Computed values

DD-r2SCANH with spin-orbit coupling gives Li1 Mo1 O6 V1 (R3) a DD-r2SCANH minimum direct gap minus fundamental gap of 0.19 eV.
r2SCAN+rVV10 predicts that Cu1 Nb1 Rb2 Te4 (Fddd) has an E_form of -0.77 eV/atom.
r2SCAN predicts that Hf2InC MAX phase has a ρ(300 K) of 12.5 μΩ cm. As measured, it has a resistivity of 20 μΩ cm (polycrystal, 295 K).
HSE06 predicts that Cu3Ag3Sn3GeSi6P12 (R3m) has an E_form of -0.16 eV/atom.
r2SCAN predicts that Fe1 Ir1 (P4/mmm) has a net magnetic moment μ of 0.00 μB/atom.
derived from AMSET without the carriers' screening of phonons (r2SCAN's bands fitted to HSE06's, with spin-orbit coupling), and from the phonons' Boltzmann equation (r2SCAN+rVV10) predicts that Ba2 Se2 Te2 Zr1 (Pbam) (temperature: 300) has a peak n-type ZT at 900 K with the lattice thermal conductivity scaled from 300 K of 0.55.
HSE06 predicts that La1 Nb3 S6 (P6_322) has a computed electronic band gap of 1.23 eV.
PBEsol gives Ge4 Si3 Ti9 (I-42m) a bulk modulus of 146 GPa.
phonons alone in r2SCAN, at 300 K gives C1 Zr2 (R-3m) (spin-orbit: if heavy) a phonon contribution to the electrical resistivity at room temperature at the r2SCAN level, with any spin-orbit coupling (SOC) correction included of 25.36 μΩ cm and a r2SCAN electron mean free path at room temperature, including any spin-orbit correction of 6.4 nm.
PBEsol gives Mg6B2N (P-6m2) a net magnetic moment μ of 0.00 μB/atom.
r2SCAN predicts that Br3 O1 Ta1 (P4_2/mnm) has a net magnetic moment μ of 0.00 μB/atom.
r2SCAN gives B6 Ir1 Mo5 (Amm2) (non-spin-polarized) an E_form of -0.41 eV/atom.
r2SCAN+U predicts that Cu1 Ge2 O6 Pb1 (Pbca) has a bulk modulus of 97 GPa.
r2SCAN gives F1 O1 Sc1 (Pca2_1) an atomic volume of 11.2 Å^3/atom. In experiments on F1 O1 Sc1 (P21/c), the volume is 11.46 Å³/atom (diffraction).
r2SCAN gives C2 Mo1 N1 Ti2(10-14) surface (R-3m) a work function Φ of 3.62 eV.
r2SCAN predicts that Ge1 Li1 O4 Rh1 (Imma) has a modulus of rigidity of 82 GPa and an elastic modulus of 208 GPa.
r2SCAN+rVV10 gives Li1 Pt1 Sc1(011) surface (Cmcm) a work function Φ of 3.31 eV.
r2SCAN with the gap of HSE06, with independent particles predicts that Ru3OsGa4Al4 (C2) has a thin-film extinction coefficient (k) at λ = 365 nm of 2.13 and a 365 nm refractive index (RI) of the film of 3.89.
r2SCAN+D4 gives Si1 Ta1 Te1 (P4/nmm) an E_form of -0.44 eV/atom.
r2SCAN predicts that Al1 F1 S1 (I-4m2) has a net magnetic moment μ of 0.00 μB/atom.
r2SCAN gives Ga5 Ta2 Zn1(112) surface (P-4m2) a surface energy γ of 1.62 J/m².
r2SCAN predicts that Cu1 Ni2 Ra2(0001) surface (P-3m1) (non-spin-polarized) has a surface energy γ of 0.22 J/m².
r2SCAN predicts that Al1 Ga1 N4 Si1 Zn1(102) surface (I-4) has a surface energy γ of 2.36 J/m².
r2SCAN gives Ag1 Al1 In2 O5 (P-6m2) a net magnetic moment μ of 0.00 μB/atom.